First-principles data

When Bi3RbS5 in Pnma is calculated with G₀W₀@HSE06, the least direct gap by G0W0 from HSE06 is 2.27 eV and the excess of the least direct gap over the band gap by G0W0 from HSE06 is 0.03 eV.
We ran G₀W₀@HSE06 on BrF2Na in R-3m and found that its least direct gap by G0W0 from HSE06 is 6.17 eV and its excess of the least direct gap over the band gap by G0W0 from HSE06 is 0.06 eV.
When NaInO2 (sodium indate) in R-3m is calculated with G₀W₀@HSE06, the least direct gap by G0W0 from HSE06 is 4.76 eV and the excess of the least direct gap over the band gap by G0W0 from HSE06 is 0.08 eV. Measurements on it find a band gap of 3.9 eV (rhombohedral delafossite, powder, diffuse reflectance spectroscopy).
We ran G₀W₀@HSE06 on Rb3S2F in R-3c and found that its least direct gap by G0W0 from HSE06 is 4.91 eV and its excess of the least direct gap over the band gap by G0W0 from HSE06 is 0.16 eV.
When Cl4GaTe3 in P1 (start: HSE06) is calculated with G₀W₀@HSE06, the least direct gap by G0W0 from HSE06 is 2.70 eV and the excess of the least direct gap over the band gap by G0W0 from HSE06 is 0.00 eV.
We ran G₀W₀@HSE06 on CsF20In3NO2Sc3 in P-1 (start: HSE06) and found that its least direct gap by G0W0 from HSE06 is 9.27 eV and its excess of the least direct gap over the band gap by G0W0 from HSE06 is 0.04 eV.
When InGa3Te8Cl12 in R32 (start: HSE06) is calculated with G₀W₀@HSE06, the least direct gap by G0W0 from HSE06 is 2.90 eV and the excess of the least direct gap over the band gap by G0W0 from HSE06 is 0.06 eV.
We ran G₀W₀@HSE06 on Cd2HgO3 in R-3m and found that its least direct gap by G0W0 from HSE06 is 1.87 eV and its excess of the least direct gap over the band gap by G0W0 from HSE06 is 0.14 eV.
When As7O20Te in C2 (start: HSE06) is calculated with G₀W₀@HSE06, the least direct gap by G0W0 from HSE06 is 2.55 eV and the excess of the least direct gap over the band gap by G0W0 from HSE06 is 0.32 eV.
We ran G₀W₀@HSE06 on F2INa15O18Sn4 in P2 (start: HSE06) and found that its least direct gap by G0W0 from HSE06 is 3.54 eV and its excess of the least direct gap over the band gap by G0W0 from HSE06 is 0.00 eV.
We ran G₀W₀@HSE06 on La2LiO6Ta in P21/c (start: HSE06) and found that its least direct gap by G0W0 from HSE06 is 6.70 eV and its excess of the least direct gap over the band gap by G0W0 from HSE06 is 0.08 eV.
We ran G₀W₀@HSE06 on (NO2)2Zr4(NO3)(PO4)2(OH)F10 in P1 and found that its least direct gap by G0W0 from HSE06 is 7.66 eV and its excess of the least direct gap over the band gap by G0W0 from HSE06 is 0.00 eV.